Simulation summary

With B3LYP, we obtain for PdCu31LuSr15O32 (Pm) a calculated Eg of 2.62 eV.

With r2SCAN meta-GGA, we obtain for Ga3Ni5B2 (P4/mbm) a total magnetic moment per atom of 0.00 Bohr magnetons per atom.

With r2SCAN+D4, we obtain for Bi2Pt2AuTe4 (P-3m1) a total magnetic moment per atom of 0.00 Bohr magnetons per atom.

Calculations on Li12Mo5O24As (P1) with r2SCAN meta-GGA yield an average volume per atom of 13.3 A^3/atom.

Calculations on the (100) surface of Co20Pa3B6 (Fm-3m) with r2SCAN meta-GGA yield an E_surf of 2.32 J m-2.

With r2SCAN meta-GGA, we obtain for the (100) surface of Hg2AgBS4 (Pmn2_1) an E_surf of 0.21 J m-2.

With HSE06 hybrid DFT, we obtain for InZn2HgNaTe5 (P2_12_12_1) a calculated min. direct gap of 1.41 eV.

Calculations on WCrO6 (P2_1/c) with HSE06 hybrid DFT yield an average volume per atom of 17.9 A^3/atom.

Calculations on HfRaN2 (I-42d) with r2SCAN meta-GGA yield a total magnetic moment per atom of 0.00 Bohr magnetons per atom.

Calculations on a He interstitial in Ti4C2O (C2/m) with r2SCAN meta-GGA yield a binding energy for single-He insertion of -2.54 eV, a relaxation volume of one He interstitial of 4.3 Å³ and a change in total magnetic moment of the cell on adding one He atom of 0.00 μ_B.

With r2SCAN meta-GGA, we obtain for Ce7O12 (R-3) an average volume per atom of 15.6 A^3/atom. In the lab, it shows a volume of 15.64 Å³/atom (diffraction).

With an estimate of Ce³⁺'s light (PBEsol ΔSCF and a learned potential's force constants), we obtain for LuSiO2N (C2/c) an estimated ΔE_Stokes(Ce³⁺) of 0.11 eV and an estimated bandwidth of each component of the Ce³⁺ emission doublet at 300 K of 143 meV.